formula  symmetry  system  experiment  method  remark  result
Li2PdO2  Immm  -  a = 2.975, b = 3.74, c = 9.354 Å (diffraction, on the paper's own axes)  PBE  -  unit-cell parameter a 3.026 Å; b 3.791 Å; c-axis lattice parameter 9.265 Å
Y₈Sc₄In₄SN₁₅  No. 107  -  -  PBEsol  -  calculated maximum gap around the Fermi energy 0.392 eV; calculated energy separation between the highest filled and lowest empty states 0.000 eV
W₂MoSi₆ (001) surface  No. 21  19.8 Å film  -  SevenNet-0 (machine-learned potential)  -  E_surf 1.09 J/m^2
matlockite-type BaFBr  P4/nmm  neutral Ba vacancy, 24-atom cell  -  PBEsol  -  maximum local spin moment 0.071 Bohr magnetons
Hf₄Ni₄PbSi₃  No. 215  neutral vacant Hf site (VHf) (site 1 of 2), 24-atom cell, from the pure elements  -  PBEsol  -  defect formation enthalpy ΔHf 5.18 eV
K₂NaAlAs₂ (010) surface  No. 72  22.7 Å film  -  PBE  -  ionization energy 2.03 eV
CoCu₂ (111) surface  No. 225  12.8 Å film  -  MEAM (force field)  doubtful: the cells may differ in a second way, such as a distortion that only some of them made, so their differences needn't come from the stated change  E_surf -0.11 J/m^2
Hf4AgCu  C2/m  -  -  PET-MAD-S 1.6 (machine-learned potential)  -  bulk elastic modulus 111 GPa
TaMoC₂ (112̄0) surface  No. 187  7.4 Å film  -  r2SCAN  -  average nearest-neighbour interatomic distance 2.110 Å; z_max − z_min of the slab's atomic positions 5.802 Å; closest atom–atom distance 1.998 Å
Hf₃Zr₃C₂N₂  No. 1  Se substituting for N (SeN) (next to 4 Hf and 2 Zr), 1 in 6  -  LDA  -  DOS near EF (about ±0.4 eV) 0.498 states/eV per atom
RhPt (110) surface  No. 123  11.6 Å film  -  RPBE  -  electron work function 5.18 eV
Ti2N2ClBr  R3m  sheet, 2 layers  -  rSCAN  doubtful  EA 5.38 eV
ordered Sn₀.₁₂₅Si₀.₃₇₅Ge₀.₅  No. 8  Al substituting for Si (AlSi) (site 1 of 3), 1 in 12  -  optB88-vdW  doubtful: it includes the strain energy of another functional's geometry  substitution energy E_sub -0.10 eV
AcH₂ (111) surface  No. 225  13.5 Å film  -  LDA+SOC  -  electron work function 2.65 eV
ordered Si₀.₅Sn₀.₅  No. 166  -  -  MACE-MPA-0 (machine-learned potential)  -  formation energy per atom 0.16 eV atom⁻¹
Ba2Li2CS  P-6m2  neutral C vacancy, 24-atom cell  -  WC  doubtful: the moment doesn't fit the electron count, so bands are partly filled on this k-mesh  total spin moment ms of the cell 1.417 Bohr magnetons; maximum local spin moment 0.039 Bohr magnetons